Simulation summary

- BaSrAs2 [P-6m2, hexagonal]: PET-OMAD-S (machine-learned potential) heat of formation -1.06 eV atom⁻¹
- BaPdZn2 [R-3m]: vdW-DF-cx heat of formation -0.41 eV atom⁻¹
- MgZn2S2Se [Imm2, orthorhombic]: PET-OMat-S (machine-learned potential) heat of formation -0.95 eV atom⁻¹
- Na4TlI5 [Immm, orthorhombic]: GGA-PBEsol heat of formation -1.28 eV atom⁻¹
- AgSnSb [F-43m, cubic]: GGA-PBEsol heat of formation 0.03 eV atom⁻¹
- Cu4SnPbTe6 [Cm, monoclinic]: DFT-LDA heat of formation -0.07 eV atom⁻¹
- KRb3Sr4BiAs3 [I4mm]: PET-OMat-S (machine-learned potential) heat of formation -0.74 eV atom⁻¹
- ScBiSb2Te6 [R3m, rhombohedral]: optB86b-vdW (remark: doubtful: it includes the strain energy of another functional's geometry) heat of formation -0.42 eV atom⁻¹
- Ta3W4Mo [Pmm2, orthorhombic]: GGA-PBEsol heat of formation 0.08 eV atom⁻¹
- BaMgZn2 [Fm-3m]: HSE (remark: doubtful: it includes the strain energy of another functional's geometry) heat of formation -0.07 eV atom⁻¹
- TaTi2N3 [P31m, trigonal]: PET-OMAD-S (machine-learned potential) heat of formation -1.33 eV atom⁻¹
- Mg2ScZrAu2In2 [P-4m2]: rSCAN (remark: doubtful: it includes the strain energy of another functional's geometry) heat of formation -0.49 eV atom⁻¹
- Sr2Ga3Al5 [P-4m2]: PET-MAD-S 1.6 (machine-learned potential) heat of formation -0.37 eV atom⁻¹
- Li2CaTiO4 [I-42m, tetragonal]: BEEF-vdW heat of formation -2.82 eV atom⁻¹
- In2Al2P3Sb [R3m, rhombohedral]: HSE heat of formation -0.40 eV atom⁻¹
- Sc6InGa2S3 [C2/m]: HSE heat of formation -1.31 eV atom⁻¹
- Ti3VC3N [Amm2, orthorhombic]: WC (remark: doubtful: it includes the strain energy of another functional's geometry) heat of formation -1.19 eV atom⁻¹
- HgGa4P4Te [R3m, rhombohedral]: DFT-LDA (remark: doubtful: it includes the strain energy of another functional's geometry) heat of formation -0.27 eV atom⁻¹
- Ba2GaO3Cl [P4/nmm]: r²SCAN heat of formation -2.66 eV atom⁻¹
- ZrCu2Zn [Fm-3m, cubic]: PBEsol+SOC heat of formation -0.24 eV atom⁻¹
- BaSnHgO2Cl2 [Cm, monoclinic]: GGA-PBEsol heat of formation -1.60 eV atom⁻¹
- Ca2NF [Fd-3m]: GGA-PBEsol heat of formation -2.11 eV atom⁻¹
- Sc2S [P63mc]: GGA-PBEsol heat of formation -1.33 eV atom⁻¹
- Cs2IrClBr5 [I4mm]: HSE heat of formation -1.21 eV atom⁻¹
- InAlO3 [R32, rhombohedral]: GGA-PBEsol heat of formation -2.28 eV atom⁻¹
- Mg3PtAl3Ge2 [P-62m, hexagonal]: r2SCAN+rVV10 heat of formation -0.49 eV atom⁻¹
- TiRhCuSi2 [I-4m2, tetragonal]: r²SCAN heat of formation -0.58 eV atom⁻¹
- NaTaO3 [Cmmm, orthorhombic]: r²SCAN heat of formation -2.80 eV atom⁻¹; vs experimental value: NaTaO3 (orthorhombic perovskite, Pnma): formation enthalpy -1378 kJ/mol (powder, 298 K, oxide melt solution calorimetry with thermochemical cycle)
- Ca4N2BrI [R-3m, rhombohedral]: r2SCAN+SOC heat of formation -1.55 eV atom⁻¹
- AgCu2SbSe4 [I-42m, tetragonal]: r²SCAN heat of formation -0.21 eV atom⁻¹
- CdI2-type GeTe2: rVV10 heat of formation 0.03 eV atom⁻¹
- ScIr2Ga [Fm-3m, cubic]: GGA-PBEsol heat of formation -0.79 eV atom⁻¹